Calculated properties

r2SCAN meta-GGA run on CdZn5SSe5 in Cm, #8 (remark: without LO-TO splitting) finished: highest-frequency Γ mode without LO–TO splitting = 307 cm-1
r2SCAN meta-GGA run on Hf4N in Pm-3m, #221, -2.25% uniaxial strain along [001] (remark: without LO-TO splitting) finished: highest-frequency Γ mode without LO–TO splitting = 531 cm-1
rVV10 run on Zr3SeS5 in R3, #146, +1% biaxial strain in the (0001) plane (remark: without LO-TO splitting) finished: highest-frequency Γ mode without LO–TO splitting = 298 cm-1
PET-OMat-S (machine-learned potential) run on Nb3TiMo4 in P4/mmm, #123 (remark: without LO-TO splitting) finished: highest-frequency Γ mode without LO–TO splitting = 265 cm-1
DFT (PBEsol) run on HfTa2WO10 in P4mm, #99 (remark: without LO-TO splitting) finished: highest-frequency Γ mode without LO–TO splitting = 1015 cm-1
rev-vdW-DF2 run on HgCdSe2 in R3m (remark: without LO-TO splitting) finished: highest-frequency Γ mode without LO–TO splitting = 181 cm-1
MACE-MPA-0 (machine-learned potential) run on Mg6Rh2Pd in P-3m1 (remark: without LO-TO splitting) finished: highest-frequency Γ mode without LO–TO splitting = 303 cm-1
SevenNet-0 (machine-learned potential) run on Mo6B3C in Amm2, -1.5% biaxial strain in the (001) plane, other dimensions held (remark: without LO-TO splitting) finished: highest-frequency Γ mode without LO–TO splitting = 669 cm-1
PET-MAD-S 1.6+D3(BJ) (machine-learned potential) run on Mg8SeSTe6 in Pm, #6 (remark: without LO-TO splitting) finished: highest-frequency Γ mode without LO–TO splitting = 328 cm-1
HSE06 hybrid DFT run on CdIr2Sn2 in P-3m1, #164, +2% biaxial strain in the (0001) plane (remark: without LO-TO splitting) finished: highest-frequency Γ mode without LO–TO splitting = 208 cm-1
r2SCAN meta-GGA run on HfAgGa2 in P4/mmm (remark: without LO-TO splitting) finished: highest-frequency Γ mode without LO–TO splitting = 200 cm-1
HSE06 hybrid DFT run on cubic BN, +3.6% uniaxial strain along [001] (remark: without LO-TO splitting) finished: highest-frequency Γ mode without LO–TO splitting = 1057 cm-1 [observed: unstrained BN (zinc blende, F-43m): highest zone-centre phonon = 1055 cm⁻¹ (UV Raman)]
r2SCAN meta-GGA run on L12 TaCo3 (remark: without LO-TO splitting) finished: highest-frequency Γ mode without LO–TO splitting = 277 cm-1
SevenNet-l3i5 (machine-learned potential) run on Ir2CoAl3 in P-3m1, #164 (remark: without LO-TO splitting) finished: highest-frequency Γ mode without LO–TO splitting = 367 cm-1
r2SCAN meta-GGA run on TaAu in Pmmn (remark: without LO-TO splitting) finished: highest-frequency Γ mode without LO–TO splitting = 176 cm-1
PET-OMAD-S (machine-learned potential) run on Ta3ZrW2 in P4/mmm, #123, +3% uniaxial strain along [001] (remark: without LO-TO splitting) finished: highest-frequency Γ mode without LO–TO splitting = 179 cm-1